Computed values

Ce2Ni2Sn in Immm by DFT-r2SCAN -> maximum atomic magnetic moment μ_max 0.94 μB, magnetization 0.22 T, spin polarization ratio at the Fermi energy (absolute value) 76 %, magnetic energy difference ΔE = E_other − EFM (lowest-energy other order) 11 meV per magnetic atom
CaPtAl6 in P4/mmm by DFT-PBE -> crystal density 4.20 g/cc, energy relative to the most stable decomposition products 35 meV per atom, cohesive energy (E_coh) 3.98 eV per atom, DOS at EF 0.33 per eV per atom
Pd3AuH in Pm-3m by DFT-PBE -> crystal density 12.96 g/cc, energy relative to the most stable decomposition products -19 meV per atom, cohesive energy (E_coh) 3.38 eV per atom, DOS at EF 0.74 per eV per atom
AgZn2AlO4 in I-42m by DFT-r2SCAN -> mean atomic volume 12 Å3/atom
HgScI5 in I-4 by r²SCAN+rVV10, averaged at 300 K -> avg. mh* 1.10 m₀
BiCuSCl2 in Cmc21 by DFT-HSE06 -> computed direct gap Eg^dir 1.67 eV, crystal density 5.53 g/cc, energy relative to the most stable decomposition products 27 meV per atom [expt.: BiCuSCl2 (orthorhombic Cmcm): band gap 1.25 eV (powder, UV-vis-NIR diffuse reflectance)]
BaAu2O4 in I41/a by DFT-r2SCAN -> compression modulus 104 GPa
Ge3Se2Br2 in P21 by DFT-r2SCAN -> mean atomic volume 29 Å3/atom
MgTi2CdC in P3m1 by DFT-PBEsol -> lowest principal resistivity ρ_min at 300 K (phonon scattering only) 11.83 micro-ohm cm, ratio of the resistivity along the least conductive direction to that along the most conductive 3.27, Ziman resistivity ρe-ph at T = 77 K 1.88 micro-ohm cm, phonon-limited (1/ρ)(dρ/dT) at T = 300 K 0.40 % per K, Drude relaxation time at 300 K 19.1 fs, DFT-PBEsol intraband plasma frequency 4.07 eV
PaTiTc2 in Fm-3m by DFT-PBEsol -> thermal pressure coefficient at 300 K (PBEsol) 4.10 MPa/K, abs(mean αL) (PBEsol, 300 K) 7.3 ×10⁻⁶ K⁻¹
Sr2GaNbO6 in R-3 by DFT-r2SCAN -> crystal density 5.87 g/cc, energy relative to the most stable decomposition products -28 meV per atom, cohesive energy (E_coh) 5.97 eV per atom
mercuric bromoiodide (HgIBr) in P42mc by G₀W₀@r²SCAN (with r²SCAN's spin-orbit coupling added) -> computed Eg^dir (G0W0+SOC) 2.41 eV, computed offset of the smallest direct gap above the band gap in G0W0 with SOC 0.00 eV